DFT results

With HSE06@PBE, we obtain for Al2InGaO6 (R3, #146) ((0001) plane strained biaxially by +2%) a computed minimum direct energy gap of 4.241 eV. With GW (G₀W₀@PBE), we obtain for GaAlAsSb (P3m1, #156) (pressure: 1.5 GPa) a computed minimum direct energy gap of 0.815 eV. With GW (G₀W₀@PBE), we obtain for TaNbO5 (Pm, #6) (+2% strain applied along the [001] axis) a computed minimum direct energy gap of 4.240 eV. Calculations on MgGeO2 (Amm2, #38) (pressure: 5 GPa) with LDA yield a computed minimum direct energy gap of 1.387 eV. With vdW-DF, we obtain for B2AlSb3 (Imm2, #44) a computed minimum direct energy gap of 0.895 eV. With rSCAN, we obtain for InGa2AlP4 (Cm, #8) a computed minimum direct energy gap of 1.506 eV. With SCAN, we obtain for delafossite LaCuO2 (R-3m) a computed minimum direct energy gap of 2.799 eV. With PBE0@PBE, we obtain for MgZn2O3 (C2/m, #12) ((001) plane strained biaxially by +1.5%) a computed minimum direct energy gap of 4.042 eV. In the lab, MgZn2O3 (alloy, P63mc) shows a band gap of 3.99 eV (film, optical transmission). With GW (G₀W₀@PBE), we obtain for zinc-blende GaP (F-43m) a computed minimum direct energy gap of 2.315 eV. When it is measured, the smallest direct gap is 2.78 eV (E0 end point of the alloy series). With HSE06+D3(BJ), we obtain for PbGeC2 (P-4m2, #115) (using the PbSiC2 cell parameters) a computed minimum direct energy gap of 1.810 eV. With PBEsol, we obtain for Ba2SrO3 (P-3m1, #164) (pressure: 2 GPa) a computed minimum direct energy gap of 2.185 eV. With rSCAN, we obtain for Sn2S3Te (Ima2, #46) (remark: doubtful: the gap is so narrow that the bands may be crossed or inverted) a computed minimum direct energy gap of 0.067 eV. With HSE06@PBE, we obtain for a freestanding sheet of Bi2Te3 (bismuth(III) telluride) a computed minimum direct energy gap of 1.753 eV. Calculations on Sr2YNbO6 (strontium yttrium niobate) (P4/mmm, #123) with PBE yield a computed minimum direct energy gap of 0.305 eV. When Sr2YNbO6 (P21/c) is measured, the band gap is 3.9 eV (powder, diffuse reflectance). With AM05, we obtain for BaCO3 (barium carbonate) (C2/m, #12) a computed minimum direct energy gap of 4.551 eV. With PBE+D3(BJ), we obtain for Cs6AuCuO2 (P-6m2) a computed minimum direct energy gap of 1.509 eV. Calculations on InGa3O6 (Cm, #8) with PBE yield a computed minimum direct energy gap of 1.319 eV. Measurements on In0.5Ga1.5O3 (alloy, monoclinic beta-Ga2O3 type (dominant), C2/m) find a band gap of 4.55 eV (film). Calculations on cubic BaZrO3 (Pm-3m) (+2% biaxial strain in the (111) plane, other dimensions held) with GW (G₀W₀@PBEsol) yield a computed minimum direct energy gap of 4.718 eV. In the lab, unstrained BaZrO3 (cubic perovskite, Pm-3m) shows a smallest direct gap of 4.86 eV (UV-visible transmittance). Calculations on h-boron nitride (sheared by +1.8% between the [1-100] and [11-20] axes) with GFN1-xTB (tight binding) yield a computed minimum direct energy gap of 3.350 eV. When BN (hexagonal (layered), P63/mmc) is measured, the smallest direct gap is 6.42 eV (film, 300 K, photocurrent excitation spectroscopy). Calculations on BiTeCl (bismuth telluride chloride) (P6_3mc, #186) ((0001) plane strained biaxially by -1%) with GW (G₀W₀@LDA) yield a computed minimum direct energy gap of 1.882 eV. When unstrained BiTeCl (polar hexagonal layered, P63mc) is measured, the band gap is 0.7 eV (optical spectroscopy). With HSE06@PBE, we obtain for Ge3Si3N8 (R3) (+2% biaxial strain in the (10-10) plane) a computed minimum direct energy gap of 4.266 eV. With PBE0, we obtain for InAlSb2 (P-4m2, #115) (+0.5% strain applied along the [100] axis) a computed minimum direct energy gap of 1.912 eV. Calculations on In3ScN4 (Pm, #6) with PBEsol yield a computed minimum direct energy gap of 0.761 eV. With PBE+D3(BJ), we obtain for CdI2-type magnesium diiodide (P-3m1, #164) (sheared by +3.38% between the [1-100] and [11-20] axes) a computed minimum direct energy gap of 3.701 eV.